Computed values

Compound  Space group  System  measured  Functional  Remark  Result
PbCdS2 (lead cadmium sulfide)  #123  -  -  DFT (PBEsol)  -  V/N 22.7 Å3/atom
InGaAlP3  P3m1  -2% biaxial strain in the (0001) plane  -  GW (G₀W₀@PBE)  -  calculated band-gap energy 1.67 eV
W3MoSe8  Pmm2  -1.5% biaxial strain in the (010) plane  -  PBE+D3(BJ)  -  lattice constant a 3.228 angstrom; lattice constant b 12.83 angstrom; c lattice constant 5.592 angstrom; theoretical density 9.171 g cm⁻³; mean NN distance 2.523 angstrom; minimum distance from Se to its nearest neighbors 2.518 angstrom
ordered Mg0.25Zn0.75O  #6  -  Mg0.25Zn0.75O (alloy, P63mc): band gap = 3.83 eV (film, optical absorption)  GW (G₀W₀@PBE)  -  calculated band-gap energy 2.81 eV
Tl6AsSbO6  #8  at 1 GPa  -  HSE06@PBE  -  calculated direct gap Eg,dir 2.079 eV
TiTaNbC3 (titanium tantalum niobium carbide)  #107  +1% uniaxial strain along [110]  -  r2SCAN meta-GGA  -  average Poisson strain -0.154 %
ordered W0.5Mo0.5S2  #187  -2% uniaxial strain along [1-100]  unstrained W0.5Mo0.5S2 (alloy, P63/mmc): band gap = 1.4 eV (photoluminescence at ambient conditions)  PBE0@PBE  -  calculated band-gap energy 1.97 eV
AgBiO2 (silver bismuth oxide)  #99  at 4.5 GPa  -  DFT (PBE)  -  V/N 15.1 Å3/atom
AgInI2  -  sheet  -  DFT (PBE)  -  calculated band-gap energy 2.10 eV
CsGeBr3  #160  on the lattice of CsGeCl3  -  DFT (PBEsol)  doubtful  mean NN distance 2.858 angstrom; mean first-shell distance ⟨R⟩ for the Br site 2.640 angstrom
Ag3Cu3SnGe (silver copper tin germanide)  #25  -  -  DFT (PBEsol)  -  theoretical density 9.476 g cm⁻³; mean NN distance 2.677 angstrom; lattice constant a 4.391 angstrom; lattice constant b 5.877 angstrom; c lattice constant 4.791 angstrom; average Ge-site bond length (12 nearest neighbors) 2.741 angstrom
ordered Zr0.5Hf0.5Si  #11  -  -  BLYP  -  average DOS within approximately ±0.2 eV of the Fermi level 0.239 states/eV per atom
TiVCN  #123  -  -  DFT-LDA  -  average DOS within approximately ±0.2 eV of the Fermi level 0.512 states/eV per atom; avg. Fermi velocity vF 5.033 10⁵ m/s
LaLuO3 (lanthanum lutetium oxide)  #167  -  LaLuO3 (perovskite, Pnma): optical gap = 5.6 eV  HSE06@PBE  -  calculated direct gap Eg,dir 6.289 eV
Pb2Au  I4/mcm  -  -  DFT (PBEsol)  -  lowest ω_opt(Γ) (< 0 if imaginary) 41.74 cm-1
Mn3ZnC  Pm-3m  -  ordered moment = 1.6 μB (cubic, for Mn, ferromagnetic cubic phase, between 233 K and 380 K)  PW91  -  average DOS within approximately ±0.2 eV of the Fermi level 0.986 states/eV per atom; spin polarisation near the Fermi level -28.75 %; maximum atom-resolved spin moment 1.831 Bohr magnetons
Al2Ga2SiO8  #12  +1.6% biaxial strain in the (001) plane  -  PET-MAD-S 1.6 (machine-learned potential)  -  V/N 10.1 Å3/atom
Ba2ZrTiO6  Fm-3m  -  -  DFT (PBE)  -  theoretical density 6.038 g cm⁻³; mean NN distance 2.200 angstrom; lattice constant a 8.246 angstrom; shortest interatomic distance involving Ti 2.008 angstrom
ordered Na0.5Li0.5NbO3  #146  -0.75% biaxial strain in the (11-20) plane  -  DFT (PBEsol)  -  calculated direct gap Eg,dir 3.125 eV
MoNbN2  P-6m2  -  -  DFT-LDA  -  average DOS within approximately ±0.2 eV of the Fermi level 0.459 states/eV per atom; avg. Fermi velocity vF 3.874 10⁵ m/s
Zn3InAlO6 (zinc indium aluminum oxide)  #160  -0.5% biaxial strain in the (0001) plane  -  HSEsol  -  calculated band-gap energy 2.97 eV
TiVO4 (titanium vanadium oxide)  #7  -  -  r2SCAN meta-GGA  doubtful: the average over energy may be far from the value at the Fermi level itself, and can even change the other way  average DOS within approximately ±0.4 eV of the Fermi level 0.294 states/eV per atom
MnZnF4  I41/a  -  -  DFT (PBE)  not the ground state  ΔHf -2.29 eV per atom
ordered K0.5Na0.5HTe  #6  -  -  GLLB-SC  doubtful  electron effective mass m* 0.81 m_e